First-principles data

Ca$_{2}$SnPbAsP (No. 99), superlattice with a 1 + 1 repeat by LDA → bulk modulus B$_{0}$ 50 GPa
BaSrCuO$_{3}$ (No. 47), superlattice with a 1 + 1 repeat by MACE-MPA-0 (machine-learned potential) → bulk modulus B$_{0}$ 88 GPa
rock-salt tantalum carbide by PET-OMAD-S (machine-learned potential) → bulk modulus B$_{0}$ 307 GPa [measured: bulk modulus 330 GPa (298 K, isothermal)]
Ta2Mo3W3 (Pmmm), 1 + 1 superlattice by EAM (force field) → bulk modulus B$_{0}$ 256 GPa
wurtzite CdSe (P63mc) by PBEsol+D3(BJ) → bulk modulus B$_{0}$ 58 GPa [measured: bulk modulus 53 GPa (wurtzite)]
Ag$_{2}$AlGaO$_{4}$ (No. 164), superlattice with a 3 + 3 repeat by MACE-MPA-0 (machine-learned potential) → bulk modulus B$_{0}$ 147 GPa
Zn$_{2}$TeSe (No. 122) by PET-OMat-S (machine-learned potential) → bulk modulus B$_{0}$ 48 GPa
Ga2TeSSe (Cc) by PET-OMAD-S (machine-learned potential) → bulk modulus B$_{0}$ 24 GPa